DFT results

formula, space group, system, functional, "theoretical direct gap Eg,dir [eV]", expt.
orthorhombic GeH₃Cl, #36, 1.5 GPa, HISS, 6.787, -
rhombohedral MgCdPt₂O₆, #146, constrained to the MgZnPt₂O₆ lattice, AM05, 1.087, -
rhombohedral In₃Al₂As₅, #160, 3 GPa, HSE06, 1.261, -
trigonal SrAg₂SeTe, #156, -, HSE03, 1.033, -
tetragonal In₂GaF₅, #107, uniaxial strain ε = +1% along [110], rVV10, 2.653, -
orthorhombic InAl₂NP₂, #44, 2 GPa, MN15, 3.260, -
tetragonal Cu₂InGaTe₄, #121, +0.5% (001) biaxial strain, r2SCAN, 0.274, "Cu2InGaTe4 (alloy, I-42d): band gap 1.27 eV (film, optical absorption)"
orthorhombic In₃AlP₄, #25, -, evGW@r2SCAN, 1.874, "In3AlP4 (alloy, P63mc): band gap 2.05 eV (nanostructure, 300 K, cathodoluminescence)"
orthorhombic Cd₂SeTe, #25, -, ωB97X, 5.255, -
tetragonal K₂Sr₂AsP, #115, -, HSE06, 1.779, -
monoclinic SiSSe, #12, 2 GPa, RS-DDH, 4.034, -
rhombohedral Rb₄SeTe, #166, -1.2% (112̄0) biaxial strain, DD-RSH-CAM, 3.861, -